First-principles data

| Crystal | Symmetry | Theory | Mean atomic volume [A^3/atom] | experiment |
|---|---|---|---|---|
| monoclinic Sr4Ir2CdIn3 | Cm | DFT-HSE06 | 29.1 | - |
| HgMg2Se2Te | P3m1 | DFT-r2SCAN | 29.3 | - |
| Ga2AlN2As | Imm2 | DFT-PBEsol | 14.3 | - |
| rhombohedral Sc2InGaO6 | R-3 | AM05 | 12.3 | - |
| orthorhombic HgZnCd2S4 | Amm2 | PET-MAD-S 1.6+D3(BJ) (machine-learned potential) | 23.6 | - |
| orthorhombic Ti2NbP | Cmcm | DFT-HSE06 | 15.3 | - |
| trigonal RbCdSbCl6 | P312 | PET-OMat-S (machine-learned potential) | 34.4 | - |
| orthorhombic Fe12Ga3Ge | Imm2 | PET-OMat-S (machine-learned potential) | 12.1 | - |
| tetragonal Pu2O2ICl | P4mm | SevenNet-0 (machine-learned potential) | 21.1 | - |
| Tl2CdSiTe4 | I-42m | PET-OMat-S (machine-learned potential) | 33.4 | - |
| monoclinic Ba3Zn2Pb4 | C2/m | DFT-PBEsol | 33.2 | - |
| TaNbSbO7F | Amm2 | DFT-HSE06 | 11.9 | - |
| orthorhombic Sc3Mn2IrSn3 | Amm2 | N12 | 18.6 | - |
| NbRh2Zn | I4/mmm | r2SCAN+D3(BJ)-ATM | 14.5 | - |
| orthorhombic V11Co | Immm | DFT-r2SCAN | 12.9 | - |
| SrCaZn2Cl8 | I-4 | SevenNet-0 (machine-learned potential) | 25.4 | - |
| Cu2ZnIn2Se2S3 | Cm | MACE-MPA-0 (machine-learned potential) | 22.9 | - |
| rhombohedral Al5GaN5P | R3 | DFT-HSE06 | 11.8 | - |
| trigonal diiron silicide | P-3m1 | DFT-PBEsol | 10.4 | - |
| monoclinic ZrTaPtGe2 | Cm | SevenNet-0 (machine-learned potential) | 17.9 | - |
| orthorhombic NbPtSi | Pnma | DFT-PBEsol | 15.0 | volume = 15.00 Å³/atom (diffraction) |
| monoclinic Ba2Bi2S5 | C2/m | MACE-MPA-0 (machine-learned potential) | 30.8 | - |
| hexagonal FeCo3Ni3 | P6_3/m | MACE-MPA-0 (machine-learned potential) | 11.1 | - |
| L21 MnFe2Si | - | DFT-PBEsol | 10.5 | volume = 10.92 Å³/atom (diffraction) |